Computed values

PBE+D3(BJ) predicts that hexagonal W3ReSe8 in P-6m2, No. 187 (+1.6% [11-20] uniaxial strain) has a c-axis length of 25.38 Å, a calculated density of 9.519 g cm⁻³, a mean nearest-neighbour (NN) spacing of 2.527 Å, a minimum first-shell distance around Se of 2.516 Å, a largest Se–ligand distance in the first coordination shell of 2.542 Å and a mean lateral strain ε_lat of -0.300 %.

PBEsol gives IrPtO4 in Cmmm a lattice parameter a of 6.350 Å, a b-axis lattice constant of 6.386 Å, a c-axis length of 3.185 Å, a calculated density of 11.60 g cm⁻³ and a mean nearest-neighbour (NN) spacing of 1.967 Å.

PBEsol gives orthorhombic Ti3WSi4 in Pmmm, No. 47 a volume of 14.2 Å³/atom.

HSE06@PBE predicts that Li2TaNbO6 in R3 (R3 order with 100% unlike pairs) has a calculated band gap of 5.44 eV.

PBEsol predicts that rhombohedral IrAg in R-3m, No. 166 has a density of states N(E) averaged over approximately E_F ± 0.2 eV of 1.280 states/eV per atom, an average Fermi velocity of 3.386 10⁵ m/s and a max. atomic spin moment m_s of 0.000 Bohr magnetons.

SevenNet-0 (machine-learned potential) predicts that hcp Sc in P63/mmc has a lowest ω_opt(Γ) (< 0 if imaginary) of 84.20 cm⁻¹.

Stillinger-Weber (force field) gives orthorhombic HgCdSeTe in Pmm2, No. 25 ((010) in-plane biaxial strain of -1.5%) a volume of 30.3 Å³/atom.

PET-OMAD-S (machine-learned potential) gives tetragonal ZrTiN2 in P4/mmm, No. 123 (-2.4% biaxial strain in (001), no Poisson relaxation) a strain energy E_s of 28.15 meV atom⁻¹ and a mean in-plane stress σ_∥ (positive = tensile) of -18.76 GPa.

PBE gives tetragonal perovskite PbTiO3 (+0.75% [110] uniaxial strain) a static relative permittivity of 34.2. When unstrained PbTiO3 (P4mm) is measured, the static permittivity is 210 (298 K).

MACE-MPA-0 (machine-learned potential) gives Mg2ZrO4 in Imma (+3% uniaxial strain along [010]) a volume of 12.4 Å³/atom.

PBE gives hexagonal Sr2Ag5Zn5 in P6mm, No. 183 ((0001) in-plane biaxial strain of +1.5%) a lattice parameter a of 5.824 Å, a c-axis length of 8.626 Å, a calculated density of 6.824 g cm⁻³, a mean nearest-neighbour (NN) spacing of 2.790 Å, a minimum first-shell distance around Sr of 3.363 Å and a largest Sr–ligand distance in the first coordination shell of 3.678 Å.

PBEsol gives rhombohedral TiBiAl2O6 in R32, No. 155 a calculated density of 6.717 g cm⁻³, a mean nearest-neighbour (NN) spacing of 1.946 Å, a lattice parameter a of 5.215 Å, a c-axis length of 12.81 Å and a mean bond length between the Ti site and its 12 nearest neighbours of 2.619 Å.

PET-OMat-S (machine-learned potential) predicts that tetragonal Cs2PbSnBr6 in P4/mmm, No. 123 ((110) in-plane biaxial strain of -1.2%) has a strain energy E_s of 1.222 meV atom⁻¹ and a mean in-plane stress σ_∥ (positive = tensile) of -0.390 GPa.

revTPSS predicts that rhombohedral BaPbOS in R3m, No. 160 has a calculated minimum direct energy gap of 1.948 eV.

PW91 predicts that a two-dimensional crystal of CdPb5O6 (-0.5% in-plane uniaxial strain perpendicular to the shortest lattice vector) (remark: doubtful) has an electron affinity (EA) of 2.33 eV.

r2SCAN predicts that hexagonal La2O3 in P6/mmm, No. 191 ((0001) in-plane biaxial strain of -1%) has a volume of 22.5 Å³/atom. Experiment gives unstrained La2O3 (Ia-3) a volume of 18.62 Å³/atom (diffraction).